Computed values

rhombohedral ZrTa₃C₄ (space group No. 166) by DFT (PBE) => electronic density of states near the Fermi level (within about 0.2 eV) 0.290 states/eV per atom
orthorhombic Fe₃Co₂Ni₇ (space group No. 38), -1% uniaxial deformation along [001] by MACE-MPA-0 (machine-learned potential) => energy relative to the unstrained structure 0.956 meV atom⁻¹, axial stress under uniaxial loading (tensile positive) -2.773 GPa
tetragonal nickel disilicide (space group No. 139) by r2SCAN meta-GGA => density of states at the Fermi level 0.467 states/eV per atom, Fermi-surface average of vF 7.163 10⁵ m/s, relative energy (fluorite-type polymorph taken as zero) 452.1 meV atom⁻¹
monoclinic In₃PAs₂ (space group No. 5), C2 atomic arrangement with 56% mixed pairs by DFT (PBE) => E_form -0.2 eV per atom
WMoS₄, atomically thin sheet, both in-plane lattice constants changed by +2.25% by Stillinger-Weber (force field) => lowest q = 0 optical phonon frequency ν_opt (minus sign if imaginary) 139.4 1/cm
rhombohedral AgDyS₂ (space group No. 166) by DFT-LDA => net magnetization 1.2 μB/atom
monoclinic HfTiN₂O (space group No. 8), +2.25% shear deformation between [100] and [010] by DFT (PBE) (remark: doubtful: the cells may differ in a second way, such as a distortion that only some of them made, so their differences needn't come from the stated change) => average electron effective mass 2.06 m_0
hexagonal CoPd (space group No. 187) by DFT (PBEsol) => electronic density of states near the Fermi level (within about 0.2 eV) 1.004 states/eV per atom, Fermi-surface average of vF 3.380 10⁵ m/s, spin polarisation in the vicinity of the Fermi level -72.58 %, maximum local spin moment 1.915 Bohr magnetons; vs experiment: CoPd (phase not stated): ordered moment = 2 μB (for Co, neutron diffraction)
tetragonal AgInV₂O₆ (space group No. 123), pressure: 4 GPa by DFT (PBEsol) => relative change in volume ΔV/V0 -1.840 %
orthorhombic CSi₂O₆ (space group No. 21) by DFT (PBE) (remark: doubtful: it includes the strain energy of another functional's geometry) => E_form -2.0 eV per atom
monoclinic SrLuAl₄Ge₄ (space group No. 10) by WC => electronic density of states near the Fermi level (within about 0.2 eV) 0.207 states/eV per atom
Li3Sb (space group Fm-3m), -2.4% biaxial strain in the (111) plane by DFT (PBE) => hole effective mass mh* harmonically averaged over directions 0.286 m_0, energy relative to the unstrained structure 7.001 meV atom⁻¹, mean in-plane stress (negative in compression) -2.621 GPa
monoclinic indium monobismuthide (space group No. 12), lattice fixed to that of InSb by DFT-LDA => electronic density of states near the Fermi level (within about 0.2 eV) 0.482 states/eV per atom, Fermi-surface average of vF 12.19 10⁵ m/s
monoclinic Ir₂Pd₄Ge₂Si (space group No. 6) by DFT (PBEsol) => electronic density of states near the Fermi level (within about 0.2 eV) 0.416 states/eV per atom
cubic TaTi₃C₄ (space group No. 215) by r²SCAN+SOC => E_form -0.4 eV per atom
orthorhombic K₂Sr₈Si₃S₅ (space group No. 42) by RPBE (remark: doubtful) => electronic density of states near the Fermi level (within about 0.4 eV) 0.474 states/eV per atom
rhombohedral zinc silicon nitride (space group No. 160), biaxially strained by -1.2% in the (0001) plane by DFT (PBEsol) => lattice parameter a 3.022 Å, cell parameter along the c axis 15.59 Å, density 4.909 g/cm³, average nearest-neighbour interatomic distance 1.771 Å, minimum first-shell coordination distance d_min of Zn 1.925 Å, maximum first-shell bond length around zinc 2.087 Å
orthorhombic Ti₂N₂O (space group No. 36), +1.5% biaxial strain parallel to (010), zero out-of-plane strain by DFT (PBEsol) => theoretical band-gap energy 2.0 eV
GaInN2 (space group Pmc21) by DFT (PBE) => theoretical lowest direct band-gap energy E_dir 0.374 eV; vs experiment: In0.5Ga0.5N (alloy, wurtzite, P63mc): band gap = 1.75 eV (film, 295 K, optical absorption)
orthorhombic nickel monogermanide, biaxially strained by -0.75% in the (001) plane by DFT (PBE) => lattice parameter a 5.354 Å, lattice parameter b 3.451 Å, cell parameter along the c axis 5.885 Å, density 8.023 g/cm³, average nearest-neighbour interatomic distance 2.348 Å, minimum first-shell coordination distance d_min of Ge 2.348 Å; vs experiment: NiGe (Pnma): a = 5.381, b = 3.428, c = 5.811 Å (diffraction, on the paper's own axes)
rhombohedral GeSi₂N₄ (space group No. 160) by GFN1-xTB (tight binding) (remark: doubtful) => hole effective mass mh* harmonically averaged over directions 3.005 m_0
SnSi5C3Ge3 (space group P3m1), -1% uniaxial strain along [0001] by PET-MAD-S 1.6 (machine-learned potential) => energy relative to the unstrained structure 1.259 meV atom⁻¹, axial stress under uniaxial loading (tensile positive) -2.461 GPa
tetragonal Fe₂CoPd (space group No. 123), lattice fixed to that of Fe₂CoNi by DFT-LDA => electronic density of states near the Fermi level (within about 0.2 eV) 1.252 states/eV per atom, Fermi-surface average of vF 2.394 10⁵ m/s, spin polarisation in the vicinity of the Fermi level -55.82 %, maximum local spin moment 2.531 Bohr magnetons
Zn5SeTe4 (space group R3m) by MACE-MPA-0 (machine-learned potential) => volume 29 Å^3/atom
trigonal Al₃P₂As (space group No. 156), +6.75% shear deformation between [11̄00] and [112̄0] by DFT-LDA => average nearest-neighbour interatomic distance 2.354 Å, minimum first-shell coordination distance d_min of P 2.346 Å, maximum first-shell bond length around phosphorus 2.398 Å
orthorhombic WMo (space group No. 40), +2.4% uniaxial deformation along [010] by DFT (PBE) => theoretical band-gap energy 0.0 eV
WMoN2 (space group P-3m1), +3% biaxial strain in the (0001) plane by DFT (PBE) (remark: doubtful) => energy relative to the unstrained structure 34.65 meV atom⁻¹
Mg2CdCaSe4 (space group Cm), +3% biaxial strain in the (001) plane, other dimensions held by DFT (PBEsol) => hole effective mass mh* harmonically averaged over directions 0.713 m_0, energy relative to the unstrained structure 13.82 meV atom⁻¹, mean in-plane stress (negative in compression) 2.531 GPa
cubic YGa₃ (space group No. 221) by DFT (PBEsol) (remark: without LO-TO splitting) => highest phonon wavenumber at q = 0 (without LO–TO splitting) 212 1/cm
orthorhombic Au₃In (space group No. 65) by r2SCAN meta-GGA (remark: doubtful: it includes the strain energy of another functional's geometry) => E_form 0.0 eV per atom
orthorhombic Ca₂CoV₂O₈ (space group No. 64) by r2SCAN meta-GGA => net magnetization 0.0 μB/atom
Zn4S3Se (space group P3m1) by DFT (PBE) => lattice parameter a 3.898 Å, cell parameter along the c axis 25.51 Å, density 4.321 g/cm³, average nearest-neighbour interatomic distance 2.370 Å